Simulation summary

CsCl-type PtMn, pressurized to 10 GPa
functional: PET-OMat-S (machine-learned potential)
cell volume per atom: 14.2 Å³ per atom
lab value: PtMn (P4/mmm) at ambient pressure: volume = 14.66 Å³/atom (diffraction)

alpha-molybdenum diboride (space group P6/mmm, No. 191), (0001) in-plane biaxial strain of -2%
functional: PBEsol
remark: without LO-TO splitting
highest-frequency Γ mode without LO–TO splitting: 943 cm^-1

AlH3 (space group R-3c)
functional: HSEsol
theoretical E_gap: 3.06 eV
lab value: optical gap = 3.72 eV (powder, UV-vis diffuse reflectance absorption edge)

Ga4TeSe2S (space group P3m1), P3m1 order with 25% unlike pairs
functional: PBE+D3(BJ)
cell volume per atom: 25.1 Å³ per atom